Calculated properties

Q: What does EAM (force field) give for MgPb (space group Pmma) (remark: doubtful: it relaxed to a cell whose proportions differ from the given one's by over 8%)?
A: The V/N is 25.7 Å^3/atom.

Q: What does MACE-MPA-0+D3(BJ) (machine-learned potential) give for Cs3RbAs4O8 (space group Pm)?
A: The V/N is 22.0 Å^3/atom.

Q: What does DFT (PBEsol) give for ordered Ge0.25Si0.75 (space group Cmcm)?
A: The V/N is 21.0 Å^3/atom.

Q: What does DFT (PBE) give for AlB2-type CaGa2 (space group P6/mmm)?
A: The V/N is 23.4 Å^3/atom.

Q: What does SevenNet-0 (machine-learned potential) give for BiScO3 (space group R3c)?
A: The V/N is 14.1 Å^3/atom.
Experiment gives BiScO3 (C2) a volume of 13.73 Å³/atom (diffraction).

Q: What does DFT (PBEsol) give for ZrTiO4 (space group Pmn21)?
A: The V/N is 18.7 Å^3/atom.

Q: What does MEAM (force field) give for Pt2Ni3 (space group C2/m)?
A: The V/N is 12.6 Å^3/atom.

Q: What does SevenNet-0 (machine-learned potential) give for elpasolite K2LiAlF6 (space group Fm-3m)?
A: The V/N is 12.7 Å^3/atom.
Measurements on K2LiAlF6 (Fm-3m) find a volume of 12.06 Å³/atom (diffraction).